Simulation summary

With GGA-PBEsol, we obtain for CuGaCr2Se6 [R3] ([0001] axis strained by +1%, remaining dimensions unchanged) a net spin moment of 0.4 Bohr magnetons per atom.
Calculations on TiRuIrAl [P4mm] (ε_biax = +3.6% in the (110) plane) with GGA-PBEsol yield an average volume per atom of 14 Å^3/atom.
Calculations on rhombohedral cesium germanium tribromide [R3m] with r²SCAN yield a single-crystal elastic constant C33 of 15.49 GPa, a single-crystal elastic constant C44 of 8.99 GPa, a Poisson's ratio (Hill) of 0.218, an aggregate compressional wave velocity VP of 2.271 km s⁻¹, a speed of sound (shear waves, polycrystal) of 1.364 km s⁻¹ and a Debye characteristic temperature from elastic data of 135.6 K.
Calculations on copper (Cu) [I4/mmm] with GGA-PBEsol yield an average volume per atom of 12 Å^3/atom. Measurements on Cu (Fm-3m) find a volume of 11.81 Å³/atom (diffraction).
With PET-OMat-S (machine-learned potential), we obtain for PdNi3Si4 [Pm] (ε_biax = +2% in the (100) plane) an average volume per atom of 13 Å^3/atom.
With GGA-PBEsol, we obtain for Mg2GeSiN4 [Pc] (uniaxial [100] strain of +1.2%) a lattice parameter a of 5.147 Å, a unit cell dimension b of 5.380 Å, a c lattice constant of 8.293 Å, a ρ of 3.780 g cm⁻³, a mean nearest-neighbour (NN) spacing of 1.847 Å and a min. N–1NN distance of 1.748 Å.
Calculations on Mo6Cu7 [R-3m] with MACE-MPA-0 (machine-learned potential) yield a single-crystal elastic constant C44 of 73.54 GPa, a Poisson's ratio (Hill) of 0.358, an aggregate compressional wave velocity VP of 6.066 km s⁻¹, a speed of sound (shear waves, polycrystal) of 2.855 km s⁻¹ and a Debye characteristic temperature from elastic data of 402.2 K.
With RPBE, we obtain for Mg4CuSe5 [I4/mmm] an average DOS within approximately ±0.2 eV of the Fermi level of 0.316 states/eV per atom.
With MACE-MPA-0 (machine-learned potential), we obtain for Li2TaOsS6 [R3] a K0 of 51 GPa.
Calculations on Ga7PSb6 [R3m] with PET-OMat-S (machine-learned potential) yield a softest optical mode frequency at q = 0 (negative if unstable) of 26.29 cm⁻¹.
Calculations on YScIn2N4 [I4/mmm] with SevenNet-l3i5 (machine-learned potential) yield a softest optical mode frequency at q = 0 (negative if unstable) of 122.2 cm⁻¹.
With GGA-PBE, we obtain for FeNiO2 [R-3m] (remark: doubtful) an average DOS within approximately ±0.4 eV of the Fermi level of 1.431 states/eV per atom and a DOS spin polarization near EF of -36.59 %.
With PET-OMat-S (machine-learned potential), we obtain for NiCuSn3 [P3m1] an average volume per atom of 21 Å^3/atom.
With PET-OMat-S (machine-learned potential), we obtain for AgCu4CoSn2 [R3m] (remark: without LO-TO splitting) a highest Γ-point phonon frequency of 196 cm⁻¹.
With GGA-PBEsol, we obtain for WNi [P4/mmm] (-1.2% biaxial strain in the (001) plane) (remark: doubtful: the average over energy may be far from the value at the Fermi level itself, and can even change the other way) an average DOS within approximately ±0.2 eV of the Fermi level of 0.970 states/eV per atom.
With r²SCAN, we obtain for an ultrathin sheet of TiMoSe2Te2 an average DOS within approximately ±0.2 eV of the Fermi level of 0.547 states/eV per atom.
With SevenNet-0 (machine-learned potential), we obtain for Sr2HfTiO6 [P4/mmm] (uniaxial [100] strain of -1%) an average volume per atom of 13 Å^3/atom.
Calculations on Sr7CaTi8O24 [Pm-3m] (ε_biax = -0.5% in the (111) plane) with GGA-PBE yield a calculated minimum vertical band gap of 1.810 eV.
With PET-MAD-S 1.6 (machine-learned potential), we obtain for SnSi7 [I-42m] an average volume per atom of 22 Å^3/atom.
Calculations on an ultrathin sheet of W2Mo2S7Se (+0.5% equibiaxial in-plane strain) with GFN1-xTB (tight binding) yield an electron effective mass m* of 0.49 m₀.
Calculations on NaSb [P2_1/c] with GGA-PBE yield an average volume per atom of 30 Å^3/atom. Experiment gives NaSb (P21/c) a volume of 29.80 Å³/atom (diffraction).
With HSE06@PBE, we obtain for tetragonal thallium indium ditelluride a calculated minimum vertical band gap of 1.099 eV.
Calculations on Sn2Ge2SeSTe2 [Pm] (ε_biax = +3% in the (001) plane) with GW (G₀W₀@PBEsol) (remark: doubtful: the step to a band edge, which was taken from another method's bands, may not hold here) yield a calculated minimum vertical band gap of 0.491 eV.
With MACE-MPA-0+D3(BJ) (machine-learned potential), we obtain for In4P2AsSb [P-42m] a G_Hill of 21.67 GPa, a Young's modulus E in the Hill approximation of 58.00 GPa, a single-crystal elastic constant C11 of 77.72 GPa, a single-crystal elastic constant C12 of 52.25 GPa, a single-crystal elastic constant C13 of 50.89 GPa and a single-crystal elastic constant C33 of 74.91 GPa.